Computed values

DFT (r2SCAN) gives the ScNi₄Zn (110) surface (space group F4̄3m) (spin polarization neglected) a surface energy of 2.14 J/m2.
DD-r²SCANH with spin-orbit coupling predicts that BaSrGaTaO₆ (space group F4̄3m) has a calculated band gap of 6.38 eV.
hybrid DFT (HSE06) predicts that Ca4Bi2O (space group I4/mmm) has a calculated band gap of 1.42 eV.
r²SCAN+rVV10 gives a neutral Se vacancy in In2ZrSe3 (space group P21/m) a change of the net moment by a vacancy of 0.00 μB.
evGW0 predicts that chalcopyrite zinc silicon phosphide has a calculated band gap of 2.23 eV. When ZnSiP2 (I-42d) is measured, the band gap is 2.14 eV (124 K, pseudodirect or indirect, weak, E perpendicular to c, possibly defect-related, absorption).
a fit to the RPA's screening (on r²SCAN's bands) predicts that Cd₅Te₄Se (space group I4̄) has an inverse range of the screening of 1.14 Å⁻¹.
DFT (r2SCAN) predicts that Sr₃Ni₂In₃ (space group Cmcm) has a volume of 26.9 Å³/atom.
DFT (r2SCAN) gives Co6H (space group P-31m) a formation energy of 0.04 eV/atom.
G0W0 with spin-orbit coupling predicts that HfSi₂O₆ (space group C2/c) has a calculated band gap of 8.96 eV.
DFT (r2SCAN) predicts that Cu₈InGa₇O₁₆ (space group P1) has a density of 5.88 g/cm³, an energy above competing phases of 187 meV/atom and a cohesive energy of 4.39 eV/atom.
DFT (r2SCAN) gives Ni₄₇AuGe₁₆ (space group I4/mmm) a shear modulus of 92 GPa and a Young's modulus of 241 GPa.
r²SCAN+rVV10 gives the Sn₅Te₆ (110) surface (space group C2/m) a work function of 4.73 eV.
DFT (r2SCAN) predicts that the K₂V₃O₈ (001) surface (space group P4bm) (remark: may be polar) has a surface energy of 0.41 J/m2.
hybrid DFT (HSE06) predicts that CuMgInTe₃ (space group Cm) has a calculated least direct gap of 1.41 eV and a calculated band gap with spin-orbit coupling of 1.22 eV.
r²SCAN+rVV10 gives a neutral tellurium-site vacancy (V_Te) in CuIn₂AsTe₂ (space group I4̄m2) (μ_Te at the Te-rich limit) a formation energy of 2.25 eV.
DFT (r2SCAN) predicts that the Hf₂Zr₆N (112̄1) surface (space group P3̄m1) has a surface energy of 2.05 J/m2.
DFT (r2SCAN) gives La5CuAg4 (space group P4/mmm) a net magnetic moment of 0.00 μB/atom.
r²SCAN+rVV10 gives Cd2SiCAs4 (space group I-4) a calculated band gap of 0.71 eV.
RPBE predicts that the A15 Mo₃Ga (100) surface has an adsorption energy of O by RPBE of -1.35 eV, an adsorption energy of C by RPBE of 1.51 eV and an adsorption energy of C less that of O by RPBE of 2.85 eV.
r²SCAN+U predicts that the Mg₂₄ZnNi₇O₃₂ (100) surface (space group Pm3̄m) has a surface energy of 1.09 J/m2.
r²SCAN+rVV10 gives the GdAg₃Br₆ (021) surface (space group C2) (remark: perhaps lowered by a distortion) a surface energy of 0.27 J/m2.
DFT (r2SCAN) predicts that Mg₂Mn₂Ta₂O₉ (space group P3̄c1) has a formation energy of -2.80 eV/atom.
G0W0 from r²SCAN (with r²SCAN's spin-orbit coupling added) gives MgCdZn2Te4 (space group I-42m) a calculated least direct gap by G0W0 with spin-orbit coupling of 2.36 eV and a calculated excess of the least direct gap over the band gap by G0W0 with spin-orbit coupling of 0.00 eV.
hybrid DFT (HSE06) predicts that RbAgO (space group I4/mmm) has a calculated least direct gap of 2.85 eV and a calculated band gap with spin-orbit coupling of 2.81 eV.
RPBE predicts that the Pd₆B (101) surface (space group C2/c) has an adsorption energy of whole O2 in RPBE of -0.59 eV.
r²SCAN+rVV10 gives La4PbSb2 (space group I-42d) a formation energy of -1.17 eV/atom.
optB86b-vdW gives Nb₂Se (space group P4/nmm) a volume of 18.9 Å³/atom. Measurements on Nb2Se (C2/m) find a volume of 18.51 Å³/atom (diffraction).
r²SCAN+rVV10 gives BeIn₂Se₄ (space group I4̄) a formation energy of -0.75 eV/atom.
DFT (r2SCAN) predicts that alpha-zirconium oxide phosphate has a depth of the self-trapped electron's level of 1.55 eV, an electron self-trapping energy of 0.58 eV and a depth of the level of an electron self-trapped on Zr of 1.55 eV.
DFT (r2SCAN) predicts that RuNbO₄ (space group C2/m) has a volume of 11.2 Å³/atom.
G0W0 from HSE06 gives Ag₂HgSnSe₄ (space group Pmn2₁) (start: HSE06) a least direct gap by G0W0 from HSE06 of 0.61 eV and an excess of the least direct gap over the band gap by G0W0 from HSE06 of 0.00 eV.
r²SCAN+U predicts that GdBCO (GdBCO) has a largest atomic moment of 6.89 μB, a magnetisation of 0.00 T, a size of the spin polarisation at Fermi level of 0.00 % and a lead of parallel spins over the best other order of -47 meV per magnetic atom. Measurements on Ba2GdCu3O7 (Pmmm) find an ordered moment of 7.4 μB (for Gd, neutron diffraction).